monoclinic AgAuBa in C2/m, No. 12 by GGA-PBEsol → energy of formation -0.48 eV per atom
tetragonal AgInSe₂ in P4̄2₁m, No. 113 by GGA-PBEsol → calculated band gap 0.00 eV [measured: AgInSe2 (chalcopyrite, I-42d): band gap = 1.2 eV (298 K)]
In6GaN2Sb5 in R3m by r2SCAN meta-GGA → density of states within about 0.4 eV of the Fermi level 0.149 states/eV per atom
tetragonal FeHfMnRh in P4₂22, No. 93 by GGA-PBEsol → volume 14.1 Å³ per atom
ST12 Ge, biaxially strained by +1% in the (001) plane, cell otherwise fixed by HSE06 hybrid DFT → calculated smallest direct gap 0.933 eV, hole mass (harmonic mean over directions) 0.303 m_e [measured: unstrained Ge (Fd-3m): hole mass = 0.36 m_e (single overall value)]
C8H18As2O4 in C2/m by rVV10 → mean electron mass 4.22 electron masses
CaPt2GaSi in P4/nmm by SOGGA → energy of formation -0.94 eV per atom
trigonal LaMnO₆Sb in P312, No. 149, (0001) in-plane biaxial strain of +1% by GGA-PBEsol → lattice constant a 5.174 Å, lattice constant c 5.122 Å, density 5.756 g/cm³, mean distance to the nearest neighbour 1.978 Å, shortest distance from Mn to its first shell of neighbours 1.909 Å, longest distance from Mn to its first shell of neighbours 1.909 Å
trigonal Ba₃Mg₄Sb₆Zn₂ in P31m, No. 157, -0.8% uniaxial deformation along [112̄0] by GGA-PBEsol → calculated band gap 0.54 eV
monoclinic Ge₂MnSe₄ in C2/m, No. 12, magnetic ordering: 120° spiral by GGA-PBEsol → calculated band gap 0.00 eV
monoclinic Co₃NiV₂ in C2, No. 5 by GGA-PBEsol → lattice constant a 4.260 Å, lattice constant b 7.557 Å, lattice constant c 4.268 Å, density 8.585 g/cm³, mean distance to the nearest neighbour 2.463 Å, β of the conventional cell 108.2 °
hexagonal C₂MoNb in P6̄2m, No. 189 by r2SCAN+D3(BJ)-ATM → volume 10.9 Å³ per atom
monoclinic CuO₄SnZn₂ in P2/m, No. 10 by MACE-MPA-0 (machine-learned potential) → lowest optical phonon at the zone centre (negative if imaginary) -76.10 cm⁻¹
LiScNiSi in F-43m by r2SCAN meta-GGA → elastic constant C44 94.24 GPa, Poisson's ratio (Hill average) 0.218, longitudinal speed of sound in a polycrystal 7.189 km/s, transverse speed of sound in a polycrystal 4.317 km/s, elastic Debye temperature 603.3 K
tetragonal OSr₂Te in P4/nmm, No. 129, at 4 GPa by GGA-PBEsol → mean electron mass 0.32 electron masses
tetragonal CoFeMn₂O₄ in I4̄, No. 82 by HSE06 hybrid DFT (remark: not the ground state) → largest spin moment on one atom 4.178 μB
Ni5Cu in P-6m2, -1.5% biaxial strain in the (0001) plane by GGA-PBEsol → lattice constant a 2.417 Å, lattice constant c 12.26 Å, density 9.557 g/cm³, mean distance to the nearest neighbour 2.417 Å, shortest distance from Cu to its first shell of neighbours 2.417 Å, longest distance from Cu to its first shell of neighbours 2.509 Å
triclinic C₂H₇N₃O₂ in P1̄, No. 2, at 1 GPa by HSE06+D3 → volume 7.5 Å³ per atom [measured: C2H7N3O2 (P-1) at ambient pressure: volume = 7.98 Å³/atom (293 K, diffraction)]
tetragonal GaHg₂LiSe₄ in I4̄, No. 82 by PET-OMat-S+D3(BJ) (machine-learned potential) → elastic constant C44 18.73 GPa, Poisson's ratio (Hill average) 0.347, longitudinal speed of sound in a polycrystal 3.116 km/s, transverse speed of sound in a polycrystal 1.508 km/s, elastic Debye temperature 170.8 K
monoclinic SSeTe₂Zn₄ in C2, No. 5 by r2SCANh → calculated band gap 2.37 eV
hexagonal BCo₆Pb₂ in P6̄2m, No. 189 by PBEsol+SOC → density of states within about 0.2 eV of the Fermi level 1.479 states/eV per atom, largest spin moment on one atom 1.188 μB, largest orbital moment on one atom, in size 0.108 μB
monoclinic I₅KZn₂ in C2, No. 5 by SCAN (remark: doubtful: it includes the strain energy of another functional's geometry) → energy of formation -1.03 eV per atom
3R-AlCuO₂, +2% uniaxial deformation along [0001] by LAK → calculated smallest direct gap 3.051 eV
BiSbOSe2 in Cmc21 by MACE-MPA-0+D3(BJ) (machine-learned potential) → volume 23.5 Å³ per atom
tetragonal FeNiPt₂ in P4/mmm, No. 123, (001) in-plane biaxial strain of +1.5% by HISS → calculated band gap 0.00 eV
trigonal HgMn₅S₄Se₂ in P3m1, No. 156, lattice parameters set to Cd₅HgS₄Se₂ values by HSE06 hybrid DFT → calculated band gap 1.10 eV
ErZrCo2 in Fm-3m, -3% biaxial strain in the (110) plane by PBEsol+SOC → net moment 0.82 μB per atom
triclinic C₂₂H₁₄ in P1̄, No. 2, at 0.5 GPa by vdW-DF-C09 (remark: doubtful: it relaxed to a cell whose proportions differ from the given one's by over 8%) → calculated smallest direct gap 0.132 eV [measured: C22H14 (P-1) at ambient pressure: optical gap = 1.84 eV (single crystal, 20 K, transmission EELS)]
monoclinic C₁₀H₂I₂O₂S₂ in P2₁/c, No. 14 by r2SCAN+D3(BJ) (remark: without LO-TO splitting) → top optical phonon 3200 cm⁻¹
orthorhombic MnPd₁₁ in Immm, No. 71, ferromagnetic (001) planes stacked antiferromagnetically by r2SCAN meta-GGA → net moment 0.00 μB per atom
LaLiCdAs2 in P3m1, +0.75% biaxial strain in the (0001) plane by HSE06 hybrid DFT → volume 24.2 Å³ per atom
tetragonal CoPdPtSi₃ in P4mm, No. 99 by r2SCAN meta-GGA → lattice constant a 2.896 Å, lattice constant c 9.210 Å, density 9.560 g/cm³, mean distance to the nearest neighbour 2.516 Å, shortest distance from Co to its first shell of neighbours 2.403 Å, longest distance from Co to its first shell of neighbours 2.414 Å